Simulation summary

compound & space group & system & method & remark & result & experiment \\
\hline
tetragonal ZrNi2Cu & I4/mmm, #139 & neutral zirconium vacancy (VZr), simulation box of 32 atoms & PBEsol & - & average DOS within approximately ±0.4 eV of the Fermi level 0.510 states/eV per atom & - \\
tetragonal Mg4IrCu3 & P4/mmm, #123 & neutral magnesium vacancy (VMg), simulation box of 32 atoms & r2SCAN & - & average outward displacement of the defect's nearest neighbors -0.206 Å; maximum host-atom displacement 1.433 Å & - \\
orthorhombic Fe5NiAl6 (0 1 0) & Cmmm, #65 & 6.0 Å thick & PBEsol+SOC & - & surface energy 2.40 J m⁻² & - \\
monoclinic Cu2Nb8O21 & C2/m, #12 & - & HSE06 & - & theoretical largest spacing between adjacent energy levels near the Fermi level 2.272 eV; theoretical energy of the lowest unoccupied state relative to the highest occupied state 2.272 eV & band gap 1.65 eV (powder, UV-vis diffuse reflectance) \\
tetragonal Cr4Al13Si4 & I-4m2, #119 & substitutional tin impurity at the silicon site (SnSi), sublattice concentration 1/8 & PBEsol & - & substitution energy 1.43 eV & - \\
orthorhombic RhPtPdSn & Pmmm, #47 & neutral antisite platinum on the tin sublattice (PtSn), 32-site supercell, all Δμ = 0 relative to the elemental phases & r2SCAN+SOC & doubtful: it includes the strain energy of another functional's geometry & E_f 1.99 eV & - \\
monoclinic Sc2CoSi2 & C2/m, #12 & neutral scandium vacancy (VSc) (6-fold site), 30-site supercell, all Δμ = 0 relative to the elemental phases & LDA & doubtful: it includes the strain energy of another functional's geometry & E_f 3.53 eV & - \\
cubic Zr4Co7Ge6 & Im-3m, #229 & neutral antisite germanium on the cobalt sublattice (GeCo) (6-fold site), 34-site supercell, all Δμ = 0 relative to the elemental phases & r2SCAN & - & E_f 3.33 eV & - \\
Rb2LiCdF6 & Fm-3m & Mg substituting for Li, 1 in 4 & r2SCAN & - & lattice parameter along the a axis 8.416 Å; average distance from the dopant site to its 6 nearest neighbors 1.984 Å; volume change per atom 0.741 % & - \\
LaLuAl2O6 & P4/mmm & - & MACE-MPA-0 (machine-learned potential) & - & mixing energy relative to LaAlO3 and LuAlO3 in the Pm-3m structure 13.55 meV per atom & - \\
monoclinic Cs2BaI4 & C2/m, #12 & - & r2SCAN & - & formation enthalpy -2.04 eV atom⁻¹ & - \\
CaY8 & I4/mmm & (110) surface, 22.6 Å film & r2SCAN+SOC & - & average DOS within approximately ±0.2 eV of the Fermi level 1.963 states/eV per atom & - \\
tetragonal Sr2CaMg3 (1 1 0) & P4/mmm, #123 & 5.7 Å thick & r2SCAN & - & average DOS within approximately ±0.2 eV of the Fermi level 0.935 states/eV per atom & - \\
monoclinic LaZrTe3 (0 0 1) & C2/m, #12 & 9.4 Å thick & r2SCAN & - & average DOS within approximately ±0.2 eV of the Fermi level 0.568 states/eV per atom & - \\
A15 Nb3Pt & Pm-3n, #223 & substitutional rhodium impurity at the platinum site (RhPt), sublattice concentration 1/8 & HSE06 & - & substitution energy 0.42 eV & - \\
monoclinic LiSbS (0 1 0) & P2_1/m, #11 & 15.2 Å thick & HSE06 & doubtful & E_vac − EF 4.26 eV & - \\
hexagonal Mg2FeGa3 (10-10) & P6_3/mmc, #194 & 13.5 Å thick & r2SCAN & doubtful & degree of spin polarisation around EF -30.67 % & - \\
Zr2Pt2SSe7 & P3m1 & Sb substituting for Se (site 3 of 7), 1 in 21 & optB88-vdW & - & average DOS within approximately ±0.4 eV of the Fermi level 0.241 states/eV per atom & - \\
monoclinic Rh4AlGa3Ge2 & Cm, #8 & - & r2SCAN & - & formation enthalpy -0.57 eV atom⁻¹ & - \\
Hf6RuS & P-1 & - & PET-OMat-S (machine-learned potential) & - & ΘD (elastic) 244.6 K & - \\
rhombohedral Ga3Al2N2As3 & R3m, #160 & - & r2SCAN & - & formation enthalpy -0.32 eV atom⁻¹ & - \\
TiNbMoS6 & - & nanosheet & PBEsol & doubtful: the cell and its end members may not have kept one structure & alloy formation energy referenced to the corresponding Ti2MoS6 and Nb2MoS6 sheets 12.40 meV per atom & - \\
cubic Ca3NTe & Pm-3m, #221 & neutral calcium vacancy (VCa), simulation box of 40 atoms & AM05 & - & average DOS within approximately ±0.4 eV of the Fermi level 0.379 states/eV per atom & - \\
Ti2NbRu3 & - & (110) film, about 9 Å thick ({110} on the underlying cubic axes) & PBEsol & - & E_vac − EF 4.59 eV & - \\